First-principles data

HfP2V (Imm2) was studied in MACE-MPA-0 (machine-learned potential), where its compression modulus equals 151 GPa.
SnPt3S4 (Pmmm) was studied in PET-OMAD-S (machine-learned potential), where its compression modulus equals 89 GPa.
Ge2PbSi (P-4m2) was studied in GGA-PBE, where its compression modulus equals 49 GPa.
BiSbSe3 (Cm) was studied in PET-MAD-S 1.6+D3(BJ) (machine-learned potential), where its compression modulus equals 36 GPa.
As measured, Bi (R-3m) has a bulk modulus of 32 GPa (298 K). simple cubic bismuth (Pm-3m) was studied in WC, where its compression modulus equals 56 GPa.
Within GGA-PBE, GaLi3 (Fm-3m) is found to have a compression modulus of 26 GPa.
Measurements on MnS (Fm-3m) find a bulk modulus of 72 GPa. Within DFT-LDA, MnS (R-3m) is found to have a compression modulus of 94 GPa.
In the lab, Nb (Im-3m) shows a bulk modulus of 174.9 GPa (polycrystal, ultrasonic interferometry). Within GGA-PBE, bcc niobium is found to have a compression modulus of 173 GPa.
ordered Zr0.5Ti0.5C (P4/mmm) was studied in PET-OMAD-S (machine-learned potential), where its compression modulus equals 223 GPa.
Experimentally, Ge (Fd-3m) has a bulk modulus of 75.8 GPa (diamond cubic). germanium-I was studied in Tersoff (force field), where its compression modulus equals 76 GPa.
Within PET-MAD-S 1.6+D3(BJ) (machine-learned potential), TaNbN2 (Imm2) is found to have a compression modulus of 299 GPa.
In2NP (P-4m2) was studied in PET-MAD-S 1.6 (machine-learned potential), where its compression modulus equals 93 GPa.
Ge11Si (P3m1) was studied in PET-OMAD-S (machine-learned potential), where its compression modulus equals 68 GPa.
Experiment gives Pd (Fm-3m) a bulk modulus of 195 GPa (corrected for zero-point effects). palladium (Fm-3m) was studied in DFT-LDA, where its compression modulus equals 228 GPa.
In4SSeTe2 (Pm) was studied in MACE-MPA-0 (machine-learned potential), where its compression modulus equals 16 GPa.
Within GGA-PBE, silver selenide (Pn-3m) is found to have a compression modulus of 35 GPa.
AsGa3Sb2 (Imm2) (lattice fixed to that of In3AsSb2) was studied in PET-MAD-S 1.6 (machine-learned potential), where its compression modulus equals 23 GPa.
As measured, SiC (phase not stated) has a bulk modulus of 221.14 GPa (ceramic, 298 K, hot-pressed). silicon carbide (P-6m2) was studied in DFT-LDA, where its compression modulus equals 207 GPa.
PtTe2 (P-3m1) was studied in vdW-DF-cx, where its compression modulus equals 66 GPa.
Mn2CdZnO4 (P4/mmm) was studied in SevenNet-l3i5 (machine-learned potential) (remark: not the ground state), where its compression modulus equals 152 GPa.
Fe6MnPt (P4/mmm) was studied in PET-OMat-S (machine-learned potential), where its compression modulus equals 89 GPa.
Within GGA-PBEsol, AlGaPSb (Pmm2) is found to have a compression modulus of 66 GPa.
N8Si3Zr3 (P-6) was studied in PET-OMAD-S+D3(BJ) (machine-learned potential), where its compression modulus equals 72 GPa.
Within SevenNet-0 (machine-learned potential), Si6VW2 (Fmmm) is found to have a compression modulus of 219 GPa.